{"compound": "MoP", "system": "(10-10) film, about 8 Å thick, with As for the outermost P", "method": "PBE", "work function Φ [eV]": 4.6}
{"compound": "NiAl", "space_group": "C2/m", "system": "(100) surface, 21.4 Å film", "method": "r2SCAN", "work function Φ [eV]": 4.5, "measured": "NiAl (CsCl structure (B2), Pm-3m): work function = 4.81 eV ((110) face, photoemission low-energy cutoff)"}
{"compound": "Pd₇Se₂(010) surface", "space_group": "#14", "system": "10.7 Å film", "method": "LDA", "work function Φ [eV]": 5.1}
{"compound": "AuIn₂Sn₂(010) surface", "space_group": "#42", "system": "7.3 Å film", "method": "PBE", "work function Φ [eV]": 4.2}
{"compound": "YFeNiSi₂(100) surface", "space_group": "#119", "system": "3.8 Å film", "method": "PBEsol", "remark": "doubtful", "work function Φ [eV]": 4.3}
{"compound": "ReGe₂(100) surface", "space_group": "#12", "system": "16.0 Å film", "method": "HSE06", "work function Φ [eV]": 4.8}
{"compound": "Co2FeAl", "space_group": "Fm-3m", "system": "(110) surface, 8.0 Å film", "method": "PBEsol", "work function Φ [eV]": 4.9}
{"compound": "Re", "space_group": "P63/mmc", "system": "(0001) surface, 15.7 Å film", "method": "PBE", "work function Φ [eV]": 5.1, "measured": "Re (hcp, P63/mmc): work function = 5.5 eV ((0001) face, highest reported value)"}
{"compound": "PtPdNi2", "space_group": "Pmmm", "system": "(110) surface, 8.7 Å film", "method": "PBE", "work function Φ [eV]": 5.2}
{"compound": "B27 TiSi(001) surface", "system": "5.0 Å film", "method": "rev-vdW-DF2", "work function Φ [eV]": 4.5}
{"compound": "δ′-NbN", "space_group": "P63/mmc", "system": "(11-20) surface, 4.4 Å film", "method": "PBEsol", "work function Φ [eV]": 4.0, "measured": "NbN (phase not stated): work function = 3.92 eV"}
{"compound": "NbMo₅(010) surface", "space_group": "#65", "system": "6.7 Å film", "method": "PBE", "work function Φ [eV]": 4.8}